First-principles data

tetragonal Ga2Cu4NbSc [P4/mmm]
functional: DFT-PBEsol
average volume per atom: 14.3 Å³ per atom

monoclinic Pt2SnHfSe8 [P2/m]
functional: DFT (LDA)
remark: doubtful: the gap is so narrow that the bands may be inverted
me*: 0.31 m0

trigonal IrSr6O [P-31m], uniaxially strained by +1.6% along [0001]
functional: LDA+SOC
electronic density of states near the Fermi level (within about 0.2 eV): 0.664 states/eV per atom
strain energy: 1.818 meV per atom
uniaxial stress (+ tensile, − compressive): 0.988 GPa

monoclinic SeTe [C2/m]
functional: rev-vdW-DF2
average volume per atom: 30.4 Å³ per atom

Sn3CGe2 [P-4m2]
functional: MACE-MPA-0 (machine-learned potential)
formation enthalpy: 0.37 eV per atom

rhombohedral CdSnPb2Te4 [R3m], R3m-type order, 30% pairs of dissimilar atoms
functional: DFT (LDA)
remark: doubtful: it includes the strain energy of another functional's geometry
energy relative to the ordered R-3m structure: 2.363 meV per atom

YWF6 [Fm-3m]
functional: WC
electronic density of states near the Fermi level (within about 0.2 eV): 1.595 states/eV per atom

monoclinic ferrous pyrophosphate (Fe2P2O7) [P21/c]
functional: DFT-r2SCAN
calculated energy gap: 0.99 eV

orthorhombic bismuth tungstate (Bi2WO6) [Aea2], +2% (100) biaxial strain
functional: DD-RSH-CAM
calculated minimum direct band gap: 4.453 eV

C14H20CuF12N2O2 [P2/c]
functional: rev-vdW-DF2+U
largest single-site spin moment (m_max): 0.646 Bohr magnetons

BaCrO4 [I41/a], -0.5% uniaxial strain along [100]
functional: DFT-PBEsol
remark: doubtful
direction-averaged hole mass mh (harmonic mean): 2.320 m0

monoclinic DyIBr [P21/m], lattice parameters set to LaIBr values
functional: HSE06+D3(BJ)
remark: doubtful
calculated energy gap: 0.84 eV

La5Y3Sb8 [R-3m], +2.25% biaxial strain in the (0001) plane
functional: mBJ
calculated energy gap: 0.00 eV

Mo3ReS6Te2 [Imm2], +1.5% biaxial strain in the (010) plane, other dimensions held
functional: r2SCAN+D3(BJ)
mean nearest-neighbor separation: 2.462 Å
minimum first-shell distance around Re: 2.410 Å
longest Re bond length in the first coordination shell: 2.410 Å

orthorhombic vanadium monotelluride (VTe) [Cmcm]
functional: SevenNet-0 (machine-learned potential)
remark: doubtful: it relaxed to a cell whose proportions differ from the given one's by over 8%
average volume per atom: 22.0 Å³ per atom
experiment: VTe (P63/mmc): volume = 20.61 Å³/atom (diffraction)

cubic MgFeMnV [F-43m]
functional: DFT-r2SCAN
remark: doubtful
electronic density of states near the Fermi level (within about 0.4 eV): 0.564 states/eV per atom
spin polarization P close to the Fermi level: -6.57 %
largest single-site spin moment (m_max): 3.739 Bohr magnetons

monoclinic AlGaInSb3 [Cm], +3% strain along [001], no Poisson relaxation
functional: TPSSh
calculated minimum direct band gap: 0.673 eV

tetragonal Zn3CdO4 [P-4m2], biaxially strained by -2.25% in the (001) plane, cell otherwise fixed
functional: DFT-HSE06
calculated energy gap: 1.85 eV
experiment: Zn3CdO4 (alloy, P63mc): band gap = 2.46 eV (film, near-band-edge luminescence)

tetragonal strontium thioaluminate (SrAl2S4) [I422]
functional: DFT-HSE06
formation enthalpy: -1.59 eV per atom

orthorhombic CdMg3CsAs3 [Pmm2]
functional: DFT-r2SCAN
incompressibility: 30 GPa

orthorhombic CuAgIrCo [Pmm2]
functional: DFT (LDA)
average volume per atom: 12.9 Å³ per atom

rhombohedral Cd3Hg2Te5 [R3m], +1% (11-20) biaxial strain
functional: SOGGA
calculated energy gap: 0.00 eV

tetragonal CoIr9Ru2 [P4/mmm], -0.5% (100) biaxial strain
functional: optPBE-vdW
electronic density of states near the Fermi level (within about 0.4 eV): 0.993 states/eV per atom
spin polarization P close to the Fermi level: -0.29 %

tetragonal CuSrO2, -2.4% (100) biaxial strain
functional: DFT-PBEsol
electronic density of states near the Fermi level (within about 0.2 eV): 0.178 states/eV per atom
mean carrier speed at the Fermi energy: 6.718 10⁵ m/s
strain energy: 10.86 meV per atom
direction-averaged in-plane stress σip (positive for tension): -5.885 GPa